DFT results

Calculations on AuI in Cmcm with vdW-DF2 yield a bulk modulus B of 9 GPa. Experimentally, AuI (P42/ncm) has a bulk modulus of 18.1 GPa (295 K, synchrotron powder XRD in a diamond-anvil cell to 3.3 GPa).

With DFT (PBEsol), we obtain for SrPbMo$_{2}$O$_{8}$ in I$\bar{4}$ a hole eff. mass (directional harmonic avg.) of 1.973 m0.

Calculations on NiBiO$_{4}$ in I4$_{1}$md with DFT (PBEsol) yield a density of electronic states g(E) within roughly 0.4 eV on either side of the Fermi level of 0.384 states/eV per atom, a spin polarization P close to the Fermi level of -30.32 % and a largest local spin magnetic moment μ$_{spin}$ of 0.623 μ_B.

Calculations on zircon-type ScVO4 in I41/amd with HSE06+BSE yield a ground-state direct-exciton binding energy of 0.763 eV, a reflectance R at λ = 589 nm of 14.73 % and a n(589 nm) of 2.245.

Calculations on C49 ZrSi$_{2}$ ([100] axis strained by +2.25%, remaining dimensions unchanged) with MVS (remark: doubtful: the k-mesh, or the interpolation on it, may be too coarse) yield a density of electronic states g(E) within roughly 0.2 eV on either side of the Fermi level of 0.241 states/eV per atom.

With TM, we obtain for Pd3Ga7 in Im-3m a volume per atom of 17 Å3/atom.

With r2SCAN meta-GGA, we obtain for Mg$_{2}$Hf$_{7}$O$_{16}$ in R$\bar{3}$ a heat of formation of -3.7 eV per atom.

Calculations on C$_{10}$H$_{8}$Br$_{2}$Cl$_{2}$As$_{2}$Pt in P$\bar{1}$ with HSE06+D3(BJ) (remark: doubtful: the k-points may have missed a band edge, or a crossing of bands) yield a conduction-band effective mass of 1.08 m0.

Calculations on TiNb2Ru4Al in R-3m with HSE06 hybrid DFT yield a density of electronic states g(E) within roughly 0.2 eV on either side of the Fermi level of 0.207 states/eV per atom.

With DFT (PBEsol), we obtain for BaCu$_{2}$O$_{2}$ in I4$_{1}$/amd (ε$_{biax}$ = +2% in the (001) plane) (remark: doubtful) an average in-plane stress (σ$_{xx}$ + σ$_{yy}$)/2 (tensile > 0) of 1.827 GPa.

With DFT-LDA, we obtain for Rb2K2AuBr2Cl in P2/m a volume per atom of 33 Å3/atom.

With DFT (PBEsol), we obtain for NbWMn4 in P-3m1 ((0001)-plane biaxial strain: +2%) an energy difference ΔE with respect to the unstrained lattice of 14.33 meV per atom and an average in-plane stress (σ$_{xx}$ + σ$_{yy}$)/2 (tensile > 0) of 9.164 GPa.

With r2SCAN meta-GGA, we obtain for Co$_{3}$Ir in P3m1 a calculated E$_{g}$ of 0.0 eV.

Calculations on LuF3 in P63/mmc with BEEF-vdW yield a hole eff. mass (directional harmonic avg.) of 2.557 m0.

With AM05, we obtain for MgPd$_{2}$Ag in Fm$\bar{3}$m a volume per atom of 16 Å3/atom.

Calculations on C$_{4}$H$_{11}$NO$_{2}$Te in Pmn2$_{1}$ with M11 yield a calculated minimum direct band gap of 9.002 eV.

With HISS, we obtain for C6H4BCl3N2Se in C2/m (at 6 GPa) a calculated minimum direct band gap of 2.029 eV and a hole eff. mass (directional harmonic avg.) of 1.206 m0.

With r2SCAN meta-GGA, we obtain for CsTcBr$_{6}$ in R$\bar{3}$m (fixed CsTcCl$_{6}$ cell) a mean NN distance of 2.599 angstrom and an average first-shell bond length around the Br site of 2.436 angstrom.

With r2SCAN meta-GGA, we obtain for Cr$_{4}$NiGaS$_{8}$ in F$\bar{4}$3m (remark: doubtful: the run may have ended in a false, metastable or unconverged electronic or spin state) a min. optical phonon freq. at Γ (imag. as negative) of -264.5 cm-1.

With r2SCAN meta-GGA, we obtain for Ta$_{2}$W$_{3}$N$_{5}$ in Amm2 (ε$_{biax}$ = -1% in the (001) plane) a cell length a of 2.859 angstrom, a cell parameter along the b axis of 2.861 angstrom, a c-axis lattice parameter of 25.26 angstrom, a calculated density of 15.81 g/cm^3, a mean NN distance of 2.190 angstrom and a distance from nitrogen to the closest atom in its first coordination shell of 2.181 angstrom.

With HSE06 hybrid DFT, we obtain for LaYMn$_{4}$Si$_{4}$ in Cmmm (remark: doubtful) a volume per atom of 19 Å3/atom.

Calculations on NiPdIn$_{2}$ in Pmmm (Pmmm ordering) with SevenNet-0 (machine-learned potential) yield a heat of formation of -0.3 eV per atom.

With HSE06 hybrid DFT, we obtain for Rh$_{4}$Fe in R$\bar{3}$m (remark: doubtful) a volume per atom of 14 Å3/atom.

Calculations on W2RuB2 in P4/mbm with RPA@PBEsol (remark: doubtful: it includes the strain energy of another functional's geometry) yield a heat of formation of -0.2 eV per atom.